DFT results

DFT-PBEsol gives TaPt2 in I4/mmm a cell volume per atom of 15.9 Å³ per atom. In experiments on TaPt2 (Cmcm), the volume is 15.90 Å³/atom (diffraction).
DFT-HSE06 predicts that MgPt4Ni3Pd in Fmm2, orthorhombic (remark: doubtful) has a cell volume per atom of 14.2 Å³ per atom.
PET-OMAD-S (machine-learned potential) predicts that La4TeSe2S5 in P1, triclinic has a cell volume per atom of 24.7 Å³ per atom.
DFT-r2SCAN predicts that Mg2TeS in Cmmm, orthorhombic has a cell volume per atom of 28.8 Å³ per atom.
DFT-PBEsol predicts that Ba4Hg2As3P in Cm, monoclinic has a cell volume per atom of 30.9 Å³ per atom.
DFT-PBEsol predicts that CrIr2Pd in R-3m, rhombohedral has a cell volume per atom of 13.5 Å³ per atom.
DFT-PBEsol gives PdPt2AgO6 in Cmmm, orthorhombic a cell volume per atom of 11.5 Å³ per atom.
DFT-r2SCAN predicts that Mg2Sc6O in Fm-3m has a cell volume per atom of 20.9 Å³ per atom.